Simulation summary

* B2 FeCo in No. 221: MACE-MPA-0 (machine-learned potential) bulk modulus 212 GPa; vs expt.: bulk modulus = 188 GPa (300 K)